Simulation summary

Q: What does HSE06 give for aluminum indium phosphide (AlIn3P4) (Pm-3m)?
A: The calculated energy gap is 0.00 eV.
As measured, AlIn3P4 (alloy, P63mc) has a band gap of 2.05 eV (nanostructure, 300 K, cathodoluminescence).

Q: What does r²SCAN+rVV10 give for zirconium titanium magnesium selenide (Zr3Ti3MgSe2) (P-62m)?
A: The calculated energy gap is 0.00 eV.

Q: What does GW (G0W0@r²SCAN) give for MoSSe (Cm) (+1.5% biaxial strain in the (100) plane)?
A: The calculated energy gap is 1.17 eV.
Measurements on MoSSe (P3m1) find an optical gap of 1.68 eV (film, 1 layer, photoluminescence).

Task: estimate the DD-RSH-CAM result for 4H-tin disulfide (6 GPa).
Answer: calculated energy gap 1.76 eV
In experiments on SnS2 (4-layer polytype, P63mc) at ambient pressure, the band gap is 2.22 eV (optical absorption).

Q: What does HSE06 give for cesium lithium thorium oxide (Cs2Li2ThO4) (C2/m)?
A: The calculated energy gap is 4.95 eV.

Task: estimate the HSE06 result for CdS (cadmium sulphide) (R3m).
Answer: calculated energy gap 2.14 eV
In experiments on CdS (P63mc), the band gap is 2.58 eV (at 1.3 K).

Task: estimate the PBEsol0 result for Al5N2As3 (I-4m2) (in the Ga5N2As3 lattice).
Answer: calculated energy gap 2.41 eV

Q: What does HSE06+D3(BJ) give for Zr2PbGeS6Se2 (Cm)?
A: The calculated energy gap is 1.08 eV.

Task: estimate the HSE12s+SOC result for WNb2CN2 (Amm2).
Answer: calculated energy gap 0.00 eV

Q: What does HSE06 give for copper yttrium nitride (CuY3N) (Pm-3m)?
A: The calculated energy gap is 0.00 eV.

Task: estimate the HSE06 result for intermetallic Pt2CdZn (Pmmm) (in the Pt2AgZn lattice).
Answer: calculated energy gap 0.00 eV

Q: What does HSE06 give for NaLiAg2HfS4 (P-42m)?
A: The calculated energy gap is 2.79 eV.

Task: estimate the HSE06 result for intermetallic TaMo2 (Cmme).
Answer: calculated energy gap 0.00 eV

Task: estimate the DD-RSH-CAM result for yttrium scandium indium nitride (YScInN3) (P3m1) (ε_biax = -3% in the (0001) plane, all other strains zero).
Answer: calculated energy gap 2.11 eV

Q: What does SCAN+rVV10 give for zirconium titanium vanadium arsenide (Zr2TiVAs2) (Immm)?
A: The calculated energy gap is 0.00 eV.

Q: What does DD-r²SCANH give for InScZnO4 (R3m)?
A: The calculated energy gap is 4.14 eV.

Task: estimate the DD-r²SCANH result for I8BrCl3 (P1) (biaxial ε∥ = -2.25%, (100) plane).
Answer: calculated energy gap 2.60 eV

Task: estimate the PBEsol result for scandium gallium aluminum nitride (ScGaAl2N4) (Cmmm).
Answer: calculated energy gap 2.07 eV

Q: What does SCAN give for WMoGe2Si2 (Cm)?
A: The calculated energy gap is 0.00 eV.

Q: What does HSE06 give for Hf3TiO8 (C2/m)?
A: The calculated energy gap is 4.24 eV.

Task: estimate the LMBJ result for strontium barium sulfide (SrBa3S4) (P4/mmm).
Answer: calculated energy gap 3.37 eV

Task: estimate the HSE06+D3 result for HF (Cmc21) (at 1 GPa).
Answer: calculated energy gap 10.49 eV

Q: What does PBEsol give for HfSnSSe3 (P3m1) (at 1.5 GPa)?
A: The calculated energy gap is 0.42 eV.

Task: estimate the TPSSh result for Br2ICl (C2/m) (biaxial ε∥ = +3%, (001) plane).
Answer: calculated energy gap 2.08 eV